compound & space group & case & experiment & functional & remark & result \\
\hline
intermetallic Mo$_5$Ru$_3$ & Cmmm & - & - & WC & doubtful: it includes the strain energy of another functional's geometry & formation enthalpy 0.17 eV/atom \\
H$_5$NF$_2$ & Imm2 & - & H5NF2 (Pmna): volume = 7.87 Å³/atom (diffraction) & PET-MAD-S 1.6+D3(BJ) (machine-learned potential) & - & cell volume per atom 8.4 Å³ per atom \\
Ba$_4$SbAs & Cmcm & - & - & GAM & - & computed electronic band gap 0.00 eV \\
intermetallic Mn$_2$CoSn & F$\bar{4}$3m & under biaxial strain of -2% in the (111) plane & unstrained Mn2CoSn (F-43m): saturation moment per atom = 0.745 μB (polycrystal, 5 K, SQUID) & MS-PBEl & doubtful: the run may have ended in a false, metastable or unconverged electronic or spin state & magnetic moment per atom 2.17 μB/atom \\
intermetallic CoAgSn$_4$ & P4/mmm & - & - & rMS-RPBEl & - & mean density of states in a window of roughly ±0.2 eV centred on E$_F$ 0.557 states/eV per atom \\
manganese telluride (MnTe) & Cmc2$_1$ & under biaxial strain of +1.2% in the (100) plane & unstrained MnTe (NiAs type, P63/mmc): ordered moment = 5 μB (for Mn) & GGA-PBEsol & - & frequency of the highest optical mode at Γ in the computed cell 199.1 cm^-1; largest local magnetic moment (spin contribution) 4.142 μB; total energy per atom referenced to zero strain 1.372 meV/atom; ⟨σ$_∥$⟩ (tension positive) 0.638 GPa \\
tin oxide (SnO) & Pmn2$_1$ & under biaxial strain of +1% in the (001) plane & unstrained SnO (P4/nmm): smallest direct gap = 2.27 eV & DD-r2SCANH & - & computed lowest direct band-gap energy E$_{dir}$ 3.350 eV \\
sodium lithium tin bromide (NaLiSn$_2$Br$_6$) & R3 & cell parameters taken from NaLiSn$_2$Cl$_6$ & - & HISS+SOC & - & lowest optical-branch frequency at the BZ center (negative for an imaginary mode) 41.30 cm^-1 \\
Hf5ZrAs8 & I-4 & - & - & GGA-PBEsol & - & bulk modulus K 129 GPa \\
Na2Ga2S3Se & P3m1 & at 3 GPa & - & HSE06+D3(BJ) & - & cell volume per atom 21.2 Å³ per atom \\
nickel copper telluride (NiCuTe) & P4/nmm & - & - & r²SCAN & - & mean density of states in a window of roughly ±0.2 eV centred on E$_F$ 0.469 states/eV per atom; Drude plasma energy ħω_p averaged over directions 4.466 eV; Drude plasma frequency for light polarized in the basal plane 4.701 eV; ω$_p$ ∥ c 3.954 eV; ⟨ρλ⟩ (orientational average) 12.96 10⁻¹⁶ Ω m²; bulk resistivity × MFP, basal plane 11.81 10⁻¹⁶ Ω m² \\
barium silver arsenide (BaAg$_4$As$_2$) & R$\bar{3}$m & - & - & PET-OMat-S (machine-learned potential) & without LO-TO splitting & top zone-centre optical mode 156 cm^-1 \\
Sc4YN5 & I4/m & - & - & PET-OMAD-S (machine-learned potential) & - & formation enthalpy -2.02 eV/atom \\
4H hexagonal Ag & - & under biaxial strain of +1% in the (0001) plane & - & optB88-vdW & doubtful & total energy per atom referenced to zero strain 2.048 meV/atom \\
SnMgPAs & Cc & - & - & revPBE0 & - & computed electronic band gap 2.29 eV \\
intermetallic WTiRh$_6$ & P$\bar{6}$m2 & - & - & HSE12 & - & computed electronic band gap 0.00 eV \\
CaHe$_2$TiF$_6$ & Fm$\bar{3}$m & - & - & GGA-PBEsol & - & formation enthalpy -2.92 eV/atom \\
VTa$_2$SiC$_4$ & P3m1 & - & - & HSE & - & lowest optical-branch frequency at the BZ center (negative for an imaginary mode) 73.67 cm^-1 \\
MoAgNi2 & I-4m2 & on the lattice of MoRuNi2 & - & WC & - & mean density of states in a window of roughly ±0.2 eV centred on E$_F$ 1.066 states/eV per atom; average Fermi velocity 2.268 10⁵ m/s; largest local magnetic moment (spin contribution) 0.000 μB \\
B1 AlN & - & under biaxial strain of -1.2% in the (001) plane & AlN (F-43m): smallest direct gap = 5.93 eV (film, spectroscopic ellipsometry) & HISS & - & computed lowest direct band-gap energy E$_{dir}$ 8.523 eV \\
PbHg3S4 & I-42m & - & - & GGA-PBEsol & - & average high-frequency dielectric constant 8.780; directionally averaged long-wavelength refractive index 2.963 \\
scandium gallium aluminum nitride (ScGaAlN$_3$) & P3m1 & -1% [1$\bar{1}$00] uniaxial strain & - & PET-OMat-S (machine-learned potential) & - & cell volume per atom 9.9 Å³ per atom \\
intermetallic Hf$_6$Mn$_3$NiIr$_2$ & Immm & - & - & mBEEF & - & magnetic moment per atom 0.13 μB/atom \\
RhTeS2 & C2/m & - & - & HSE & - & bulk modulus K 100 GPa \\